Calculated properties

| compound | space group | case | method | remark | result | experimental value |
|---|---|---|---|---|---|---|
| NbVO₅ | Pm | -0.8% biaxial strain parallel to (001) | DFT-PBEsol | - | cell volume per atom 12.1 A^3/atom | - |
| Ca2RuNbO6 | I4/m | - | SevenNet-l3i5 (machine-learned potential) | - | heat of formation -2.32 eV atom⁻¹ | - |
| Mo2S2SeTe | P3m1 | -2% uniaxial strain along [0001] | GW (G₀W₀@PBE) | doubtful | calculated E_gap 0.56 eV | - |
| Mo3ReS4Se4 | Pm | +2.4% biaxial strain in the (001) plane | PBE+D3(BJ) | - | average DOS within approximately ±0.4 eV of the Fermi level 0.269 states/eV per atom; total energy per atom referenced to zero strain 12.37 meV per atom; average in-plane stress (tensile positive) 4.296 GPa | - |
| Ge3Si | P-4m2 | - | revPBE | - | cell volume per atom 24.0 A^3/atom | - |
| MnP-type ZrTe | Pnma | - | DFT-PBE | - | lattice constant a 7.411 Å; b-axis lattice constant 3.784 Å; c-axis lattice parameter 7.004 Å; density ρ 7.399 g/cc; mean nearest-neighbor separation 2.880 Å; distance from zirconium to the closest atom in its first coordination shell 2.880 Å | a = 7.391, b = 3.772, c = 6.943 Å (293 K, diffraction, on the paper's own axes) |
| titanium nitride | - | under 10 GPa | optB88-vdW | - | calculated E_gap 0.00 eV | TiN (rock-salt (B1), Fm-3m) at ambient pressure: band gap 0 eV (a metal, no gap) |
| Ni₂PrB₂C | I4/mmm | +2.4% biaxial strain parallel to (110) | DFT-PBEsol | doubtful: the cells may be in different spin or electronic states, so their differences needn't come from the stated change | net magnetic moment μ 0.35 μ_B/atom | - |
| ordered MoS₀.₂₅Se₁.₇₅ | P3m1 | -1.6% biaxial strain parallel to (0001) | PBE+D3(BJ) | - | lattice constant a 3.209 Å; c-axis lattice parameter 25.46 Å; density ρ 7.085 g/cc; mean nearest-neighbor separation 2.497 Å; distance from selenium to the closest atom in its first coordination shell 2.515 Å; maximum first-shell bond length around selenium 2.523 Å | - |
| PbMgF₆ | P4/mmm | under 3 GPa | MACE-MPA-0 (machine-learned potential) | - | cell volume per atom 17.9 A^3/atom | PbMgF6 (R-3) at ambient pressure: volume 13.88 Å³/atom (diffraction) |
| ZnSnO₂ | Aem2 | - | rev-vdW-DF2 | - | cell volume per atom 14.6 A^3/atom | - |
| Si₈C₅Ge₃ | Pm | under 5 GPa | GFN1-xTB (tight binding) | doubtful: it relaxed to a cell whose proportions differ from the given one's by over 8% | cell volume per atom 14.2 A^3/atom | - |
| NiRu | P4/mmm | - | DFT-PBEsol | - | cell volume per atom 11.9 A^3/atom | - |
| Sn₃HfS₈ | I4̄2m | - | DFT-r2SCAN | doubtful: it includes the strain energy of another functional's geometry | heat of formation -0.62 eV atom⁻¹ | - |
| GaCu₂BSi₂ | P6̄m2 | - | DFT-PBEsol | - | cell volume per atom 13.6 A^3/atom | - |
| lonsdaleite-type tin | - | - | DFT-r2SCAN | without LO-TO splitting | top zone-centre optical mode 194 cm^-1 | Sn (β-Sn, I41/amd): highest zone-centre phonon 132.5 cm⁻¹ (Γ5 mode, neutron scattering) |
| indium monosulfide | - | ultrathin sheet, biaxial in-plane strain ε = +1.6% | DFT-PBEsol | - | total energy per atom referenced to zero strain 3.153 meV per atom; average in-plane stress σ2D (+ tensile, − compressive) 1.238 N/m | - |
| antifluorite sodium sulfide | Fm3̄m | - | PBE0@PBE | - | calculated E_gap 4.09 eV | - |
| PtAsF | - | ultrathin sheet, +1.5% in-plane uniaxial strain perpendicular to the shortest lattice vector | DFT-PBEsol | doubtful | IP 6.06 eV | - |
| Ti₂HfN₃ | P2/m | - | PBE+SOC | - | average DOS within approximately ±0.4 eV of the Fermi level 0.417 states/eV per atom | - |
| GeSi₃C₃Sn | P3m1 | -0.75% biaxial strain parallel to (101̄0) | CHGNet 0.3.0 (machine-learned potential) | - | cell volume per atom 13.9 A^3/atom | - |
| Al₂Cu₂Pt | R3m | - | SevenNet-l3i5 (machine-learned potential) | - | heat of formation -0.32 eV atom⁻¹ | - |
| ordered ZnSe₀.₅Te₀.₅ | Pmc2₁ | Pm-type order, 67% pairs of dissimilar atoms | PET-OMat-S (machine-learned potential) | - | cell volume per atom 26.5 A^3/atom | - |
| Y₂GaN₃ | P3m1 | - | MS2 | - | calculated E_gap 1.12 eV | - |